First-principles data

BaIn<sub>2</sub>Te<sub>4</sub> (space group I422) was studied in HSEsol, where its volume equals 36.5 Å³/atom. TlInSnS<sub>4</sub> (space group P2/m) was studied in r2SCAN+rVV10, where its volume equals 26.5 Å³/atom. Within r2SCAN+D4, Y<sub>2</sub>GeI<sub>2</sub> (space group P-3m1) is found to have a volume of 33.1 Å³/atom. Tb<sub>2</sub>CuGe<sub>4</sub>O<sub>12</sub> (space group P-1) was studied in GGA-PBE, where its volume equals 13.8 Å³/atom. Experiment gives it a volume of 13.33 Å³/atom (diffraction). Li<sub>5</sub>NS (space group P-6m2) was studied in r2SCAN+rVV10, where its volume equals 12.4 Å³/atom. Within r²SCAN, KScO<sub>2</sub> (space group I-42d) is found to have a volume of 17.7 Å³/atom. NaPdF<sub>5</sub> (space group C2/c) was studied in r²SCAN, where its volume equals 14.1 Å³/atom. Fe<sub>5</sub>Co<sub>4</sub>Ga (space group P6<sub>3</sub>/mmc) was studied in r²SCAN, where its volume equals 11.7 Å³/atom.